Computed values

Within vdW-DF2, an orthorhombic Ga$_2$AlPAs$_2$(010) slab in Imm2 (slab thickness = 5.9 Å) is found to have an ionization potential of 5.3 eV.
a monoclinic LiVSi$_2$O$_6$(110) slab in C2/c (slab thickness = 12.5 Å) was studied in MVS, where its ionization potential equals 4.5 eV.
The (001) surface of CsHg2GaTe4 in I222 (9.4 Å film) was studied in GGA-PBEsol, where its ionization potential equals 5.3 eV.
Within HSE, a rhombohedral Al$_4$NP$_3$(11-20) slab in R3m (slab thickness = 5.5 Å) is found to have an ionization potential of 5.9 eV.
a rock salt SrS(110) slab in Fm-3m (slab thickness = 8.4 Å) was studied in HISS, where its ionization potential equals 5.1 eV.
A 2D slab of monoclinic RhTeBr in P2$_1$/m (thickness of 4 layers) was studied in r²SCAN+D3(BJ), where its ionization potential equals 6.0 eV.
an orthorhombic SnGe$_2$Se$_2$Te(010) slab in Cmc2$_1$ (slab thickness = 9.1 Å) was studied in GGA-PBEsol, where its ionization potential equals 4.4 eV.
an orthorhombic MgZn$_2$S$_2$Se(100) slab in Imm2 (slab thickness = 5.8 Å) was studied in r²SCAN+D3(BJ), where its ionization potential equals 6.0 eV.
Within HISS, a beta-SrCN$_2$(10-10) slab in R-3m (slab thickness = 4.6 Å) is found to have an ionization potential of 5.4 eV.
The (100) surface of Rb5Cl4I in C2/m (13.6 Å film) was studied in GGA-PBEsol, where its ionization potential equals 4.4 eV.
a monoclinic barium zinc phosphide Ba$_3$Zn$_2$P$_4$(010) slab in C2/m (slab thickness = 4.3 Å) was studied in GGA-PBEsol, where its ionization potential equals 2.5 eV.
The (11-20) surface of LaIrCoO6 in P312 (5.0 Å film) was studied in r²SCAN, where its ionization potential equals 6.3 eV.
Within GGA-PBEsol, an orthorhombic Si$_4$C$_3$Ge(100) slab in Pmn2$_1$ (slab thickness = 8.0 Å) is found to have an ionization potential of 4.8 eV.
Within HSE06+D3(BJ), a 2D slab of monoclinic AsP in P2$_1$/m (thickness of 3 layers) is found to have an ionization potential of 5.4 eV.
Within rVV10, a sheet of CdI2-type VBr2 in P-3m1 (2 layers) (remark: not the ground state) is found to have an ionization potential of 4.7 eV.
Within HSE, a rhombohedral sodium nitride NaN$_3$(10-10) slab in R-3m (slab thickness = 5.3 Å) is found to have an ionization potential of 4.9 eV.
Within HSE, the (010) surface of Pb4SSeTe2 in C2/m (8.8 Å film) is found to have an ionization potential of 5.1 eV.
Within HISS, a 2D slab of triclinic tin gold fluoride SnAu$_2$F$_8$ in P-1 (layer number N = 1) is found to have an ionization potential of 10.9 eV.
Within GGA-PBEsol, an orthorhombic lanthanum oxide LaO$_2$(010) slab in Amm2 (slab thickness = 5.6 Å) is found to have an ionization potential of 4.8 eV.
A 2D slab of monoclinic Sn$_3$S$_3$Se$_2$Te in Cm (thickness of 2 layers) was studied in HSE12s+SOC (remark: doubtful), where its ionization potential equals 6.1 eV.
The (010) surface of Pb3SeTe2 in C2/c (13.4 Å film) was studied in mBEEF, where its ionization potential equals 5.0 eV.
The (11-20) face of RbK₂I₃ in P-3m1 (12.6 Å thin film) was studied in WC, where its ionization potential equals 5.1 eV.
Within HSE, the (11-20) surface of RbNaPb2As2 in P3m1 (10.7 Å film) is found to have an ionization potential of 3.6 eV.
The (11-20) surface of RbLiPbCl6 in P312 (13.2 Å film) was studied in GGA-PBEsol, where its ionization potential equals 6.6 eV.
a rhombohedral intermetallic Li$_4$BaBi$_2$(10-10) slab in R-3m (slab thickness = 5.6 Å) was studied in HSE12 (remark: doubtful: the cells may differ in a second way, such as a distortion that only some of them made, so their differences needn't come from the stated change), where its ionization potential equals 3.4 eV.
Within r²SCAN+D3(BJ)-ATM, a sheet of ZrS2 in R-3m (1 layer) is found to have an ionization potential of 6.8 eV. When ZrS2 (P-3m1) is measured, the ionisation energy is 6.9 eV (single crystal, (001) face, photoemission threshold).
Within r²SCAN+D4, the (110) surface of KNaZnO2 in C2/c (9.7 Å film) is found to have an ionization potential of 3.1 eV.
A 2D slab of trigonal zirconium tin sulfide ZrSn$_2$S$_6$ in P-31m (layer number N = 1) was studied in HSE06+D3, where its ionization potential equals 7.6 eV.
Within PBE0@PBE, a 2D slab of monoclinic In$_6$TeS$_3$Se$_2$ in Cm (thickness of 2 layers) (remark: doubtful) is found to have an ionization potential of 6.6 eV.
a rhombohedral PbSnPo$_2$(11-20) slab in R-3m (slab thickness = 9.2 Å) was studied in r²SCAN, where its ionization potential equals 4.5 eV.
Within GGA-PBEsol, a rhombohedral YAgOSe(11-20) slab in R-3m (slab thickness = 9.9 Å) is found to have an ionization potential of 4.9 eV.
A 2D slab of HfSn$_4$SSe$_9$ was studied in r²SCAN+rVV10 (remark: doubtful), where its ionization potential equals 6.2 eV.